DFT results

Q: What does optB86b-vdW give for trigonal Al5GaPAs5 [P3m1]?
A: The computed band-gap energy is 1.28 eV.

Q: What does B3LYP give for monoclinic Ge4S2SeTe [Cm] (at p = 1 GPa)?
A: The computed band-gap energy is 0.92 eV.

Q: What does vdW-DF2 give for IrPt [Pm-3m]?
A: The computed band-gap energy is 0.00 eV.

Q: What does HSE06 give for trigonal NiRu3Mo2 [P3m1] (strained +2.25% in shear between [11-20] and [1-100])?
A: The computed band-gap energy is 0.00 eV.

Task: estimate the PBEsol result for orthorhombic RhGeO4 [Cmmm].
Answer: computed band-gap energy 0.00 eV

Q: What does HSE06+D3(BJ) give for TiClBr3 [Cc]?
A: The computed band-gap energy is 2.82 eV.

Task: estimate the PBEsol result for TiNbMoN3 [Cm].
Answer: computed band-gap energy 0.00 eV

Task: estimate the r2SCAN result for rhombohedral YInNa2I6 [R3].
Answer: computed band-gap energy 2.82 eV

Task: estimate the HSE06 result for hexagonal ZnMg5O6 [P-6m2] (at p = 4 GPa).
Answer: computed band-gap energy 4.52 eV

Task: estimate the PBEsol result for trigonal Ga2InN2As [P3m1].
Answer: computed band-gap energy 0.00 eV

Task: estimate the PBEsol result for trigonal PbKCsF6 [P3m1] (biaxial ε∥ = -1%, (0001) plane).
Answer: computed band-gap energy 3.67 eV

Task: estimate the GLLB-SC result for Cs2CaCd2Se4 [C2/m] (-3% biaxial strain in the (010) plane).
Answer: computed band-gap energy 2.98 eV

Q: What does WC give for tetragonal ZnAuAgCl4 [I-4]?
A: The computed band-gap energy is 1.30 eV.

Q: What does HSE12s give for trigonal Ga5InSb6 [P3m1]?
A: The computed band-gap energy is 0.44 eV.

Q: What does HSE06 give for tetragonal Pb4GeS3Se2 [I4mm]?
A: The computed band-gap energy is 0.98 eV.

Task: estimate the HSE06 result for tetragonal AgY3Mg2 [P4/mmm].
Answer: computed band-gap energy 0.00 eV

Task: estimate the GW (G₀W₀@PBEsol) result for trigonal PtRbO6I [P312].
Answer: computed band-gap energy 3.98 eV

Task: estimate the GW (G₀W₀@HSE06) result for AlN [F-43m].
Answer: computed band-gap energy 5.21 eV
In experiments on AlN (F-43m), the band gap is 5.34 eV (zinc blende, indirect).

Task: estimate the HSE06 result for tetragonal Rh2FeTa [P4/mmm].
Answer: computed band-gap energy 0.00 eV

Q: What does rev-vdW-DF2 give for ZrS2 [P63mc] (-4.5% biaxial strain in the (0001) plane, other dimensions held)?
A: The computed band-gap energy is 0.44 eV.
Experiment gives unstrained ZrS2 (1T octahedral layered, P-3m1) a band gap of 1.68 eV.

Task: estimate the HSE06 result for hexagonal CaO [P6_3mc].
Answer: computed band-gap energy 4.61 eV
In the lab, CaO (Fm-3m) shows a band gap of 7.03 eV.

Q: What does r2SCAN give for tetragonal Pb4GeTe5 [I4/mmm] (in the Pb4SnTe5 lattice)?
A: The computed band-gap energy is 1.05 eV.

Q: What does TASK give for chalcopyrite MgSiP2 [I-42d] (-2% uniaxial strain along [110])?
A: The computed band-gap energy is 2.25 eV.
As measured, unstrained MgSiP2 (chalcopyrite, I-42d) has a band gap of 2.34 eV (UV-vis-NIR transmittance).

Q: What does DD-r2SCANH give for LaYO3 [P-3m1]?
A: The computed band-gap energy is 6.27 eV.

Q: What does HSE06 give for TiMo2TaSi4 [Pmm2] (+3% uniaxial strain along [010])?
A: The computed band-gap energy is 0.00 eV.

Q: What does HSE06 give for L12 Ir3Nb (+3% axial strain along [111] at fixed cross-section)?
A: The computed band-gap energy is 0.00 eV.

Task: estimate the HSE06 result for In4SbP3 [Pm-3m] (on the lattice of In4SbAs3).
Answer: computed band-gap energy 0.00 eV

Task: estimate the HSE06 result for orthorhombic AuMgCsS2 [Cmme].
Answer: computed band-gap energy 3.04 eV

Task: estimate the MGGAC result for RuNi [P4/nmm].
Answer: computed band-gap energy 0.00 eV

Q: What does rSCAN give for hexagonal ordered Mg0.5Zn0.5O [P6_3mc] (at p = 1.5 GPa)?
A: The computed band-gap energy is 2.28 eV.
When Mg0.5Zn0.5O (alloy) is measured, the band gap is 4.5 eV (film).

Q: What does HISS give for cubic InRh2Ti [Fm-3m]?
A: The computed band-gap energy is 0.00 eV.

Task: estimate the BEEF-vdW result for rhombohedral Au2Nb3Hf3 [R32].
Answer: computed band-gap energy 0.00 eV